Computed values

## (11-20) GaInAsSb surface (No. 156), 8.6-Å-thick slab
PBE results
electron affinity (EA): 3.57 eV

## Pd2In3 (No. 164)
PBE results
cell length a: 4.615 angstrom
unit-cell edge length c: 5.632 angstrom
density ρ: 8.907 g/cm3
average nearest-neighbor distance ⟨d_NN⟩: 2.789 angstrom
shortest interatomic distance: 2.788 angstrom
experiment: a = 4.537, c = 5.508 Å